{"compound": "cubic ZnRh2Zr", "space_group": "Fm-3m, No. 225", "method": "HSEsol+SOC", "density of states within about 0.2 eV of the Fermi energy [states/eV per atom]": 0.126}
{"compound": "tetragonal Zn2Pt2Ba", "space_group": "I4/mmm, No. 139", "system": "shear strain of +2.25% between the [100] and [001] directions", "method": "r2SCAN", "wavenumber of the lowest-lying optical phonon at the Brillouin zone centre (negative if imaginary) [1/cm]": 63.82}
{"compound": "Fr6H2BrCl3", "space_group": "Cm", "system": "-3% biaxial strain in the (100) plane", "method": "HSE06", "calculated Eg^dir [eV]": 3.606}
{"compound": "tetragonal Al6Pt4RhNi", "space_group": "I4/mmm, No. 139", "method": "PBEsol", "density of states within about 0.4 eV of the Fermi energy [states/eV per atom]": 0.402}
{"compound": "orthorhombic Ti2PbO5", "space_group": "Pmmn, No. 59", "system": "pressurized to 4.5 GPa", "method": "evGW0@PBEsol", "calculated band-gap energy [eV]": 4.22}
{"compound": "tetragonal CsFrAt2", "space_group": "P4/mmm, No. 123", "method": "PBEsol", "isotropic shear modulus μ (Hill approximation) [GPa]": 7.20, "E_VRH [GPa]": 17.98, "second-order elastic constant C11 [GPa]": 21.35, "second-order elastic constant C12 [GPa]": 7.52, "second-order elastic constant C13 [GPa]": 6.77}
{"compound": "tetragonal SnMnLi2Se4", "space_group": "I-4, No. 82", "system": "ε_biax = +3% in the (001) plane, all other strains zero", "lab value": "unstrained SnMnLi2Se4 (orthorhombic): band gap 2.03 eV", "method": "HSE06", "calculated band-gap energy [eV]": 2.54}
{"compound": "monoclinic Ca2C3", "space_group": "C2/m, No. 12", "method": "r2SCAN", "calculated Eg^dir [eV]": 1.507}
{"compound": "CdMg3Te4", "space_group": "Pmm2", "method": "PBEsol", "wavenumber of the lowest-lying optical phonon at the Brillouin zone centre (negative if imaginary) [1/cm]": 37.48, "relative permittivity εr (electronic contribution, averaged over directions)": 6.225, "static refractive index n(0) averaged over directions": 2.495}
{"compound": "Sr2SbCl", "space_group": "R-3m", "method": "AM05", "K0 [GPa]": 27}
{"compound": "cubic VPd", "space_group": "Pm-3m, No. 221", "method": "PET-OMat-S (machine-learned potential)", "cell volume per atom [A^3/atom]": 15.1}
{"compound": "triclinic MgCdGe2BiAs3", "space_group": "P1, No. 1", "method": "PET-OMat-S (machine-learned potential)", "cell volume per atom [A^3/atom]": 28.1}
{"compound": "LiSnSb", "space_group": "P3m1", "method": "LDA", "formation energy [eV atom⁻¹]": -0.20}
{"compound": "orthorhombic Ta2O5", "space_group": "Cmmm, No. 65", "system": "shear strain of +1.2% between the [100] and [010] directions", "lab value": "unstrained Ta2O5 (Amm2): band gap 4.0 eV (powder, diffuse reflectance)", "method": "HSE06", "calculated Eg^dir [eV]": 4.219}
{"compound": "LaInZnSn", "space_group": "Pmmm", "method": "r2SCAN", "density of states within about 0.2 eV of the Fermi energy [states/eV per atom]": 0.452, "orientationally averaged unscreened plasma frequency [eV]": 5.751, "directionally averaged resistivity–mean free path product [10⁻¹⁶ Ω m²]": 12.82}
{"compound": "orthorhombic TiMgO3", "space_group": "Cmcm, No. 63", "system": "using the MgSiO3 cell parameters", "lab value": "unstrained TiMgO3 (R-3): highest zone-centre phonon 714 cm⁻¹ (powder, 293 K, Raman spectroscopy)", "method": "r2SCAN", "remark": "without LO-TO splitting", "highest-frequency Γ mode without LO–TO splitting [1/cm]": 902}
{"compound": "orthorhombic Sr2BaS3", "space_group": "Immm, No. 71", "method": "r2SCAN", "cell volume per atom [A^3/atom]": 29.5}
{"compound": "cubic GaSe", "space_group": "Fm-3m, No. 225", "lab value": "GaSe (P-6m2): band gap 1.94 eV (band-edge photoluminescence peak)", "method": "PBEsol", "calculated band-gap energy [eV]": 0.00}
{"compound": "CuHg2ScTe4", "space_group": "Cm", "method": "MACE-MPA-0 (machine-learned potential)", "wavenumber of the lowest-lying optical phonon at the Brillouin zone centre (negative if imaginary) [1/cm]": 21.40}
{"compound": "triclinic Hf3Se2S3Te", "space_group": "P1, No. 1", "method": "PET-OMat-S+D3(BJ) (machine-learned potential)", "K0 [GPa]": 33}
{"compound": "triclinic Zn2SiSeS3", "space_group": "P1, No. 1", "method": "PET-OMAD-S (machine-learned potential)", "isotropic shear modulus μ (Hill approximation) [GPa]": 29.36, "E_VRH [GPa]": 73.22, "ν (Hill average)": 0.247, "longitudinal acoustic velocity (polycrystalline average) [km s⁻¹]": 4.725, "isotropic aggregate VS [km s⁻¹]": 2.739, "elastic Debye temperature θD [K]": 332.1}
{"compound": "orthorhombic AuLi2As", "space_group": "Cmcm, No. 63", "method": "r2SCAN", "remark": "without LO-TO splitting", "highest-frequency Γ mode without LO–TO splitting [1/cm]": 387}
{"compound": "Sr2SiO4", "space_group": "I4/mmm", "method": "TM", "conduction-band effective mass [mₑ]": 0.54}
{"compound": "tetragonal WCaO4", "system": "+1.5% (001) biaxial strain", "method": "r2SCAN", "out-of-plane strain normal to (001) [%]": -1.028}